Q: What does GGA-PBEsol give for Hf2CO (R-3m)?
A: The resistivity at 300 K is 17.2 μΩ cm.

Q: What does GGA-PBEsol give for Nb2TaCN2 (#156)?
A: The resistivity at 300 K is 19.0 μΩ cm.

Q: What does GGA-PBEsol give for In (I4/mmm)?
A: The resistivity at 300 K is 8.7 μΩ cm.
As measured, it has a resistivity of 8 μΩ cm (polycrystal, 273 K, handbook value).

Q: What does r²SCAN give for L12 LuAl3 (Pm-3m)?
A: The resistivity at 300 K is 6.9 μΩ cm.

Task: estimate the GGA-PBEsol result for SnCu2Sb (#187).
Answer: resistivity at 300 K 8.9 μΩ cm

Q: What does GGA-PBEsol give for L12 TiPd3 (#221)?
A: The resistivity at 300 K is 11.8 μΩ cm.

Task: estimate the r²SCAN result for 4H-gold.
Answer: resistivity at 300 K 3.2 μΩ cm
Experimentally, Au (fcc, Fm-3m) has a resistivity of 2.4 μΩ cm (293 K).

Q: What does r²SCAN give for WVN2 (#187)?
A: The resistivity at 300 K is 16.5 μΩ cm.

Q: What does GGA-PBEsol give for γ-CuTi-type ZrAg?
A: The resistivity at 300 K is 14.7 μΩ cm.

Task: estimate the GGA-PBEsol result for B2 MgAg (#221) ((110) plane strained biaxially by +2.4%).
Answer: resistivity at 300 K 4.3 μΩ cm
Experimentally, unstrained MgAg (Pm-3m) has a resistivity of 4.873 μΩ cm.

Task: estimate the GGA-PBEsol result for body-centered cubic molybdenum (P = 15 GPa).
Answer: resistivity at 300 K 4.5 μΩ cm
As measured, Mo (Im-3m) at ambient pressure has a resistivity of 5 μΩ cm.

Q: What does GGA-PBEsol give for delta-hafnium nitride (uniaxial ε_[001] = +3%, ε⊥ = 0)?
A: The resistivity at 300 K is 13.2 μΩ cm.
Measurements on unstrained HfN (Fm-3m) find a resistivity of 33 μΩ cm (295 K, handbook value).

Task: estimate the GGA-PBEsol result for Cu3Au-type Pt3Sn (P = 8 GPa).
Answer: resistivity at 300 K 43.5 μΩ cm
In the lab, Pt3Sn (Pm-3m) shows a resistivity of 162 μΩ cm (film, 60 nm, 295 K, DC transport on a Hall bar).

Q: What does GGA-PBEsol give for CaAl2Ge2 (P-3m1) (remark: doubtful)?
A: The resistivity at 300 K is 54.0 μΩ cm.

Task: estimate the GGA-PBEsol result for fcc palladium (P = 10 GPa).
Answer: resistivity at 300 K 6.9 μΩ cm
Experiment gives Pd (Fm-3m) at ambient pressure a resistivity of 10.8 μΩ cm (293 K).

Task: estimate the GGA-PBEsol result for scandium arsenide (#225) (at the lattice parameters of ScSb) (remark: doubtful).
Answer: resistivity at 300 K 45.1 μΩ cm
In the lab, unstrained ScAs (Fm-3m) shows a resistivity of 219 μΩ cm (powder, 300 K, four-lead).

Task: estimate the GGA-PBEsol result for AlB2-type zirconium diboride (#191).
Answer: resistivity at 300 K 4.8 μΩ cm
Experiment gives it a resistivity of 9 μΩ cm.

Q: What does r²SCAN give for orthorhombic tungsten monoboride?
A: The resistivity at 300 K is 13.1 μΩ cm.
Experimentally, it has a resistivity of 86 μΩ cm (β).

Q: What does r²SCAN give for delta-tungsten carbide (uniaxially strained by -1.2% along [0001])?
A: The resistivity at 300 K is 12.1 μΩ cm.
Experimentally, unstrained WC (hexagonal, P-6m2) has a resistivity of 20 μΩ cm (293 K).

Task: estimate the r²SCAN result for rock-salt indium phosphide (#225).
Answer: resistivity at 300 K 51.2 μΩ cm

Task: estimate the GGA-PBEsol result for NbW (Cmme).
Answer: resistivity at 300 K 6.8 μΩ cm

Q: What does r²SCAN give for B32 lithium aluminide?
A: The resistivity at 300 K is 39.3 μΩ cm.
Measurements on it find a resistivity of 21 μΩ cm (295 K).

Task: estimate the GGA-PBEsol result for Ru3Cu (#187).
Answer: resistivity at 300 K 9.6 μΩ cm

Q: What does GGA-PBEsol give for NaAlSi (#129) (remark: doubtful)?
A: The resistivity at 300 K is 93.8 μΩ cm.
Experimentally, NaAlSi (P4/nmm) has a resistivity of 19700 μΩ cm (tetragonal anti-PbFCl type, along c, 300 K, electrical transport).